Calculated properties

We ran DD-r²SCANH on half-Heusler NdPdBi (remark: 4f levels left out) and found that its calculated electronic band gap is 0.38 eV.

We ran r²SCAN on the (110) surface of lanthanum platinum germanide LaPtGe in I4<sub>1</sub>md and found that its work function is 3.60 eV.

When Ag<sub>2</sub>MnGeS<sub>4</sub> in I-4 is calculated with HSE06, on the structure from r²SCAN, of the electrons alone, at long wavelengths, the n<sub>max</sub> − n<sub>min</sub> is 0.032 and the refractive index n is 2.391.

When LaRhGe2 in Cmcm is calculated with linear response in r²SCAN, the electron-phonon coupling constant λ is 0.58.

When BaDyCuTe3 in Cmcm is calculated with r²SCAN, the shear modulus is 19 GPa and the elastic modulus is 49 GPa.

We ran HSE on RuIr2Te6 in C2/m and found that its net spin moment is 0.00 μ_B/atom.

When the rubidium cadmium tin phosphide Rb<sub>2</sub>Cd<sub>3</sub>SnP<sub>4</sub> in Cm is calculated with HSEsol, the E<sub>form</sub> is -0.31 eV/atom.

When CoPt8 in I4/mmm is calculated with r²SCAN, the crystal density is 20.00 g/cm3, the formation energy ΔE<sub>cp</sub> relative to the most competing phases is -7 meV per atom, the E<sub>coh</sub> per atom is 5.65 eV/atom and the DOS(E<sub>F</sub>) is 1.05 per eV per atom.

We ran r²SCAN on the (02-21) surface of Sc(OH)3 in R-3 and found that its IP is 6.54 eV.

We ran r²SCAN on Ca2PdGa7 in P-4m2 and found that its Fermi speed is 8.25 10⁵ m/s, its a-axis plasma energy ħω_p is 5.66 eV, its plasma frequency along the b axis is 5.66 eV and its ω<sub>p</sub>,c is 3.31 eV.

When wurtzite-stannite Cu<sub>2</sub>MgSiSe<sub>4</sub> is calculated with r²SCAN, for one domain at 0 K, the absolute c-axis piezoelectric strain coefficient d<sub>33</sub> is 3.0 pC/N.

We ran r²SCAN on the hafnium zirconium nitride HfZrN<sub>2</sub> in R-3m and found that its crystal density is 10.44 g/cm3, its E<sub>coh</sub> per atom is 7.33 eV/atom and its DOS(E<sub>F</sub>) is 0.31 per eV per atom.

We ran r²SCAN on ZrNi4Pt in F-43m and found that its net spin moment is 0.22 μ_B/atom.

When tetragonal GeO<sub>2</sub> is calculated with HSE (remark: without LO-TO splitting), the highest optical phonon frequency at Γ is 866 cm⁻¹. In the lab, it shows a highest zone-centre phonon of 873 cm⁻¹ (rutile-type, 300 K, micro-Raman spectroscopy).

When Zn4SeS3 in Pmm2 is calculated with r²SCAN+rVV10, the bulk modulus B<sub>0</sub> is 78 GPa.

When Cu3(PO4)2 in P-1 is calculated with r²SCAN+U, the crystal density is 4.48 g/cm3 and the formation energy ΔE<sub>cp</sub> relative to the most competing phases is -14 meV per atom.

When the Y-Cu-In compound Y<sub>12</sub>Cu<sub>5</sub>In in Immm is calculated with r²SCAN, the net spin moment is 0.03 μ_B/atom.

We ran HSEsol on the magnesium zinc telluride MgZnTe<sub>2</sub> in P-4m2 and found that its high-frequency dielectric constant is 6.16, its lowest Γ-point optical vibrational wavenumber is 55 cm⁻¹ and its ω<sub>max</sub>(Γ) with LO–TO splitting is 306 cm⁻¹.

When chalcopyrite MgSnAs2 in I-42d (temperature: 300, mass of: Mg, mass: 112.4) is calculated with Boltzmann equation in r²SCAN, with Mg's mass set to 112.4, the wave-like tunneling fraction of the lattice thermal conductivity at room temperature from the Boltzmann transport equation in r2SCAN with the mass of one element altered is 1.10 %, the r2SCAN BTE 4ph share of heat-carrying phonon scattering at room temperature with mass substitution on one element is 11.7 %, the phonon MFP at 50% κ<sub>L</sub> accumulation at room temperature from the r2SCAN BTE with the atomic mass of one element modified is 261.3 nm, the r2SCAN phonon thermal conductivity in the a direction at room temperature from Boltzmann transport theory with one element's mass artificially altered is 12.03 W m-1 K-1, the r2SCAN lattice thermal conductivity κ<sub>lat</sub> in the b direction at room temperature from the Boltzmann transport equation with one element's mass altered is 12.03 W m-1 K-1 and the c-axis lattice thermal conductivity at room temperature from the Boltzmann transport equation in r2SCAN with the atomic mass of one element altered is 12.99 W m-1 K-1.

We ran GGA-PBEsol on the tantalum niobium carbide TaNbC<sub>2</sub> in R-3m and found that its cell volume per atom is 11.0 Å^3/atom.

We ran r²SCAN on MgCd3S4 in P-43m and found that its r2SCAN-BTE phonon thermal conductivity at room temperature, maximised over all directions is 8.85 W m-1 K-1.

When the magnesium beryllium sulfide MgBeS<sub>2</sub> in I-42d is calculated with r²SCAN, the crystal density is 2.23 g/cm3, the formation energy ΔE<sub>cp</sub> relative to the most competing phases is 63 meV per atom and the E<sub>coh</sub> per atom is 4.24 eV/atom.

When the holmium manganese ruthenium silicide Ho<sub>4</sub>Mn<sub>3</sub>RuSi<sub>4</sub> in Pm (wavelength: 555, thickness: 200) is calculated with r²SCAN, the CIELAB b* is 6, the CIELAB chroma is 6, the flat-surface absorptance averaged over the solar spectrum is 49 %, the visible light transmittance of a film 200 nm thick is 0.00 %, the energy width of the hyperbolic regime is 0.00 eV and the reflectance contrast between polarisations at 555 nm is 2 points.

When rutile-type VF<sub>2</sub> is calculated with r²SCAN+rVV10, the calculated electronic band gap is 1.99 eV.

We ran r²SCANh on the lanthanum gallium oxide La<sub>3</sub>GaO<sub>6</sub> in Cmc2<sub>1</sub> and found that its static dielectric constant is 16.7.

We ran Boltzmann equation in the hybrid HSE06 on AgCuHgGeTe4 in I-4 (temperature: 300) and found that its orientationally averaged κ<sub>ph</sub> at room temperature from the BTE with HSE06 force constants is 1.51 W m-1 K-1, its min. principal κ<sub>L</sub> (300 K, BTE, HSE06) is 1.47 W m-1 K-1, its ratio of maximum to minimum directional lattice thermal conductivity at room temperature from the Boltzmann transport equation with HSE06 is 1.05, its average phonon broadening relative to mode frequency at room temperature from the BTE with the HSE06 hybrid functional is 4.20 % and its fractional contribution of the wave-like channel to κ<sub>ph</sub> at room temperature (BTE, HSE06 force constants) is 5.00 %.

When the silver mercury tin sulfide Ag<sub>2</sub>HgSnS<sub>4</sub> in I-42m is calculated with r²SCAN+rVV10, the E<sub>form</sub> is -0.29 eV/atom.

We ran Boltzmann equation in r²SCAN+rVV10, with O's mass set to 79 on Cd5OS4 in I-4m2 (temperature: 300, mass of: O, mass: 79.0) and found that its Tr(κ<sub>ph</sub>)/3 at room temperature from the phonon Boltzmann equation at the r2SCAN level, with one atomic species assigned a different mass is 4.22 W m-1 K-1, its phonon thermal conductivity κ<sub>ph</sub> in the highest-κ direction at room temperature, from the Boltzmann equation with r2SCAN and a modified mass for one element is 4.80 W m-1 K-1, its lowest directional κ<sub>L</sub> at room temperature (r2SCAN, phonon BTE, mass of one element altered) is 3.06 W m-1 K-1, its ratio of κ<sub>ph</sub> along the most conductive direction to that along the least conductive at room temperature with one element assigned a different mass (Boltzmann transport, r²SCAN meta-GGA) is 1.57, its direction-averaged κ<sub>L</sub> at room temperature without isotope scattering (r2SCAN phonon BTE, modified atomic mass for one element) is 4.30 W m-1 K-1 and its mean phonon Γ/ω at room temperature (r2SCAN BTE, atomic mass of one species altered) is 1.70 %.

We ran HSE on Mg<sub>6</sub>SeS<sub>5</sub> in C2/m and found that its a-axis lattice thermal conductivity at room temperature (BTE, HSE06) is 6.02 W m-1 K-1, its HSE06 phonon thermal conductivity in the b direction at room temperature from Boltzmann transport theory is 5.67 W m-1 K-1, its BTE-predicted c-direction phonon thermal conductivity κ<sub>ph</sub> at room temperature in HSE06 is 6.06 W m-1 K-1, its mean free path above which phonons carry half of the heat at room temperature (Boltzmann transport, HSE06) is 38.1 nm, its direction-averaged LTC in the isotopically pure limit at room temperature (phonon BTE at the HSE06 level) is 5.92 W m-1 K-1 and its 4ph share of the total scattering rate of heat-carrying phonons at room temperature (HSE06 phonon BTE) is 10.5 %.

We ran r²SCAN on the lithium zinc silicide Li<sub>2</sub>ZnSi in P6<sub>3</sub>/mmc and found that its cell volume per atom is 15.6 Å^3/atom. In the lab, Li2ZnSi (P-3m1) shows a volume of 16.06 Å³/atom (diffraction).

We ran r²SCAN on Tl<sub>3</sub>AsSe<sub>4</sub> in Pnma and found that its shear modulus is 6 GPa and its elastic modulus is 17 GPa.

We ran r²SCAN+rVV10 on the titanium tin oxide TiSn<sub>4</sub>O<sub>10</sub> in P-1 and found that its net spin moment is 0.00 μ_B/atom.